Computed values

formula & space group & theory & result & observed \\
\hline
olivine-type EuNaGeO4 & - & r²SCAN & incompressibility 88 GPa & - \\
Sr2Pd5Si3 (strontium palladium silicide) & Ibam & r²SCAN & Re εr at 633 nm wavelength -10; imaginary permittivity ε″ at 633 nm 11 & - \\
NaUBr4 & C2/m & r²SCAN+rVV10 & hole mass mh along the layers 5.3 m_e; hole density-of-states effective mass 9.2 m_e; valence-band effective DOS at 300 K 7e+20 per cm³; separation of the two highest valence bands in the VBM spin channel 0.00 eV; energy spacing ΔE between the α- and β-spin valence-band tops 2.81 eV & - \\
intermetallic SrMg2Sn & P4/nmm & r²SCAN & interband imaginary permittivity ε″ at 3 eV 11; interband imaginary permittivity ε″ at 5 eV 4.2 & - \\
Np3Cs4Si4O17 & C2/m & r²SCAN+U & onset of opposite-spin states below the top of the valence band 0.41 eV; width of the fully spin-polarized energy window above the CBM 1.41 eV & - \\
Cs4V2S7 (cesium vanadium sulfide) & C2/m & r²SCAN+rVV10 & energy separation between the two highest valence bands 0.19 eV & - \\
IrZn3 & Pmmn & r²SCAN & volume-normalised absorption cross-section of a small spherical particle in water over 400–700 nm 16 μm²/μm³; volume-normalised absorption cross-section of a small spherical particle in water over 700–1350 nm 5.2 μm²/μm³ & - \\
EuGe3I8 & P3m1 & r²SCAN+rVV10 & magnetic moment 0.58 μB/atom & - \\
RbHgPuSe3 & Cmcm & r²SCAN+rVV10 & number of electrons in occupied 4p states per Rb atom 6.0; centre of gravity of the occupied Rb 4p states with respect to the top of the valence band -11.52 eV; number of electrons in occupied 5d states per Hg atom 9.9; centre of gravity of the occupied Hg 5d states with respect to the top of the valence band -7.66 eV; number of electrons in occupied 6d states per Pu atom 2.1; number of electrons in occupied 5f states per Pu atom 5.4 & - \\
Th2Rh6B & Fm-3m & r²SCAN & reflectance dip wavelength 520 nm; reflectance at the dip 40 % & - \\
intermetallic Ca2Pt2Bi3 & C2/m & r²SCAN+rVV10 & elastic modulus c46 -5.3 GPa & - \\
intermetallic NiPdPt2 & R-3m & r²SCAN & intraband plasma frequency 6.91 eV; rms band velocity at the Fermi level 6.81 ×10⁵ m/s; ρλ 7.55 ×10⁻¹⁶ Ω m²; minimum plasma energy ħω_p 4.43 eV; maximum plasma frequency 7.86 eV; ρλ product along the best axis 5.85 ×10⁻¹⁶ Ω m² & - \\
Y3IrSi3 (yttrium iridium silicide) & C2/m & r²SCAN & ΔHf -1.00 eV atom⁻¹ & - \\
Sn5SeS4 & I4/mmm & r²SCAN+rVV10 & calculated band gap with SOC 0.12 eV & SnS0.8Se0.2 (alloy, orthorhombic, Pnma): smallest direct gap 1.2 eV (film, UV-Vis transmission) \\
intermetallic Ca2PdAl6 & P-3m1 & r²SCAN & average net Bader charge per Ca atom 1.31 e; average net Bader charge per Pd atom -2.59 e; average net Bader charge per Al atom -0.01 e & - \\
intermetallic Mg2Cu3Al2 & R-3m & r²SCAN & Re εr at 633 nm wavelength 2.4; imaginary permittivity ε″ at 633 nm 9.5 & - \\